formula & space group & case & functional & remark & result & lab value \\
\hline
SrHfN$_2$ & P4/nmm, #129 & - & HSE06 hybrid DFT & - & calculated minimum vertical band gap 2.228 eV & - \\
Co$_3$Ni & Pm$\bar{3}$m, #221 & at 3 GPa & PET-OMat-S (machine-learned potential) & - & mean atomic volume 11 Å³/atom & - \\
Cs$_2$MgIBr$_3$ & Immm, #71 & - & r2SCAN meta-GGA & - & calculated band gap 4.0 eV & - \\
MoWB & Cmcm, #63 & - & TM & - & mean atomic volume 12 Å³/atom & - \\
monoclinic lutetium oxyfluoride & - & - & r2SCAN+SOC & - & calculated band gap 5.1 eV & - \\
Sr$_2$Cd$_2$SiGe & P4mm, #99 & - & DFT (PBEsol) & without LO-TO splitting & top zone-centre optical mode 221 cm⁻¹ & - \\
HfGeN$_2$O & I4mm, #107 & - & DFT (PBEsol) & - & compression modulus 149 GPa & - \\
CdHgSe2 & Cm & +0.75% biaxial strain in the (001) plane & Stillinger-Weber (force field) & - & E$_{strained}$ − E$_{unstrained}$ 0.862 meV atom⁻¹; average in-plane stress (tensile positive) 0.653 GPa & - \\
RhPtAl2 & Pmmm & - & r2SCAN meta-GGA & - & formation energy per atom -1.1 eV per atom & - \\
MgTaNi$_2$ & P4/mmm, #123 & - & r2SCAN meta-GGA & - & compression modulus 117 GPa & - \\
ZrInAl$_2$ & P4/mmm, #123 & - & PET-OMAD-S (machine-learned potential) & - & formation energy per atom -0.4 eV per atom & - \\
V2CuSi & P4/mmm & on the lattice of V2CuAl & DFT (PBEsol) & doubtful & average band velocity magnitude at E$_F$ 3.655 10⁵ m/s & - \\
baddeleyite-type NbNO & P2$_1$/c, #14 & - & r2SCAN meta-GGA & - & mean atomic volume 11 Å³/atom & volume = 10.65 Å³/atom (diffraction) \\
BeHgZnS$_3$ & Imm2, #44 & -0.75% biaxial strain in the (100) plane & DFT (PBEsol) & - & E$_{strained}$ − E$_{unstrained}$ 0.948 meV atom⁻¹; average in-plane stress (tensile positive) -1.058 GPa & - \\
K2NaTa3O9 & P-3m1 & - & DFT-LDA & - & mean atomic volume 12 Å³/atom & - \\
CsNdS$_2$ & P6$_3$/mmc, #194 & at 3 GPa & LDA+U & - & mean atomic volume 27 Å³/atom & - \\
ScGaAl & P4/nmm, #129 & - & r2SCAN meta-GGA & - & mean atomic volume 18 Å³/atom & - \\
B$_3$As$_2$Sb & P3m1, #156 & - & PET-OMat-S (machine-learned potential) & - & mean phonon thermal conductivity κ$_{ph}$ at a temperature of 300 K 276.9 W/(m K); lattice contribution to the thermal conductivity normal to the c axis at 300 K 334.1 W/(m K); c-axis lattice thermal conductivity at 300 K 162.5 W/(m K); isotopically pure lattice thermal conductivity κ$_{pure}$ at 300 K, averaged over x, y and z 324.5 W/(m K) & - \\
SrBaBr2 & R-3m & - & r2SCAN meta-GGA & - & formation energy per atom -1.8 eV per atom & - \\
In$_7$PSb$_6$ & I$\bar{4}$m2, #119 & - & PET-OMAD-S (machine-learned potential) & - & Voigt–Reuss–Hill shear modulus 20.26 GPa; Hill-averaged Young's modulus 52.79 GPa; elastic stiffness constant C$_{11}$ 75.73 GPa; elastic stiffness constant C$_{12}$ 19.14 GPa; elastic stiffness constant C$_{13}$ 37.19 GPa; elastic stiffness constant C$_{33}$ 63.24 GPa & - \\
V$_4$LiCuC$_2$ & P$\bar{6}$m2, #187 & on the lattice of V4AuCuC2 & r2SCAN meta-GGA & - & average distance from each atom to its closest neighbor 2.180 angstrom; average Li-site bond length (12 nearest neighbors) 2.892 angstrom & - \\
Mn$_2$CrSn & F$\bar{4}$3m, #216 & - & PET-OMat-S (machine-learned potential) & - & mean atomic volume 14 Å³/atom & - \\
K$_2$Na$_2$GeO$_4$ & C2/m, #12 & - & HSE06 hybrid DFT & - & frequency of the lowest Γ-point optical mode (negative values denote imaginary frequencies) -192.1 cm⁻¹ & - \\
AgCu2Al & P4/mmm & - & r2SCAN+rVV10 & - & N(E) within ~0.2 eV of E$_F$ 0.258 states/eV per atom; average band velocity magnitude at E$_F$ 11.24 10⁵ m/s & - \\
Hf2Nb2CN & Cmmm & - & DFT (PBEsol) & - & formation energy per atom -0.9 eV per atom & - \\
SrCaNi2C2 & Fmmm & - & HSE06 hybrid DFT & - & formation energy per atom 0.1 eV per atom & - \\
antiperovskite Sr$_3$PbO & - & -1% biaxial strain in the (110) plane & r2SCAN meta-GGA & without LO-TO splitting & top zone-centre optical mode 259 cm⁻¹ & - \\
Sn2GePb5 & P3m1 & - & HISS & - & frequency of the lowest Γ-point optical mode (negative values denote imaginary frequencies) 18.00 cm⁻¹ & - \\
Zr3TaN & Pm-3m & - & SevenNet-0 (machine-learned potential) & without LO-TO splitting & top zone-centre optical mode 422 cm⁻¹ & - \\
In3Al2SbSe6 & C2/m & - & r2SCAN meta-GGA & - & average Se-site bond length (6 nearest neighbors) 2.979 angstrom & - \\
MgScInSi & Pmmm, #47 & on the lattice of MgScInAl & DFT (PBEsol) & - & N(E) within ~0.2 eV of E$_F$ 0.475 states/eV per atom; average band velocity magnitude at E$_F$ 6.013 10⁵ m/s; direction-averaged Drude plasma frequency 5.752 eV; direction-averaged resistivity scaling figure of merit (ρ$_{0λ}$) 11.14 10⁻¹⁶ Ω m² & - \\
K$_2$ThSnSe$_4$ & P2/m, #10 & - & DFT (PBEsol) & - & electron band mass 0.81 mₑ & - \\